DFT results

MoAl5 (P6322, hexagonal) by PBEsol => density of states within about 0.4 eV of the Fermi level 0.200 states/eV per atom, energy relative to the P321 structure -2.80 meV/atom
ordered Zr0.5Ti0.5Se2 (P2/m, monoclinic), uniaxially strained by -1% along [010] by HSE06+D3(BJ) => volume 21.9 Å³ per atom [measured: unstrained Zr0.5Ti0.5Se2 (P2/m): volume = 23.13 Å³/atom (diffraction)]
CuOI (Pna21) by HSE06+D3(BJ) (remark: doubtful: the gap is so narrow that the bands may be inverted) => mean electron mass 1.24 electron masses
TiPdNiAl (P-6m2, hexagonal), +1% isotropic strain within the (10-10) plane by PBEsol => volume 14.4 Å³ per atom
L12 Ni3Ge (Pm-3m, cubic) by HSE06 => density of states within about 0.2 eV of the Fermi level 0.357 states/eV per atom, mean Fermi velocity 1.805 10⁵ m/s, shear modulus (Hill average) 91.03 GPa, Young's modulus (Hill average) 238.8 GPa, elastic constant C11 296.6 GPa, elastic constant C12 168.7 GPa [measured: C11 = 263 GPa (L12), C12 = 143 GPa (single crystal)]
1T-ZrTe2 (P-3m1) by r2SCAN+D3(BJ) => density of states within about 0.2 eV of the Fermi level 0.227 states/eV per atom, mean Fermi velocity 3.911 10⁵ m/s
WNb (R-3m) by WC => computed band gap 0.00 eV
Cs3H2F (P-3m1, trigonal) by PBEsol => bulk modulus 14 GPa
TaW2Mo5 (I4/mmm) by LDA => density of states within about 0.4 eV of the Fermi level 0.502 states/eV per atom
TaRuCoGa (F-43m, cubic), -2% isotropic strain within the (111) plane by r2SCAN => volume 13.6 Å³ per atom
ordered In0.8Al0.2P0.8Sb0.2 (Imm2, orthorhombic), under an applied pressure of 2 GPa by MGGAC => computed band gap 1.44 eV
Zr2CrWTa4C8 (P-1, triclinic), -1.5% isotropic strain within the (001) plane by OFR2 => net moment 0.12 μB per atom
AuAg5Sn6 (P-3m1) by r2SCAN => density 8.682 g/cm³, mean distance to the nearest neighbour 2.827 Å, lattice constant a 4.371 Å, lattice constant c 16.74 Å, mean distance from the Ag site to its 8 nearest neighbours 2.865 Å
Pt2Si3 (P63/mmc) by WC => density of states within about 0.2 eV of the Fermi level 0.294 states/eV per atom
Hf2Ti2IrCu (P4/mmm) by PBEsol => volume 16.6 Å³ per atom
YRh2GaPb (P4/nmm, tetragonal) by MVS => density of states within about 0.2 eV of the Fermi level 0.588 states/eV per atom
Zr2Mn6B (Fm-3m, cubic), magnetic moments in a 120° arrangement by WC => net moment 0.00 μB per atom
Si2HCl5 (P21/c, monoclinic), uniaxially strained by +3.6% along [001] by r2SCAN+D3(BJ) (remark: doubtful) => mean electron mass 2.24 electron masses
LaHgSbS (R-3m, rhombohedral), -3.6% isotropic strain within the (0001) plane by r2SCAN => volume 27.9 Å³ per atom
LuAgTeSe (P2/m, monoclinic) by PBEsol => energy of formation -0.96 eV per atom
Nb3Si2 (P4/mbm, tetragonal) by PET-OMat-S (machine-learned potential) => volume 16.1 Å³ per atom
ZnSnSSe (P63mc, hexagonal), +1% isotropic strain within the (0001) plane by HSE06 => computed band gap 1.29 eV
ordered MgPt5As1.5P0.5 (C2, monoclinic) by HSE06 (remark: doubtful: it relaxed to a cell whose proportions differ from the given one's by over 8%) => density of states within about 0.4 eV of the Fermi level 0.363 states/eV per atom
Cs2RbMnO4 (Imm2, orthorhombic), magnetic ordering: UUD by r2SCAN => net moment 0.08 μB per atom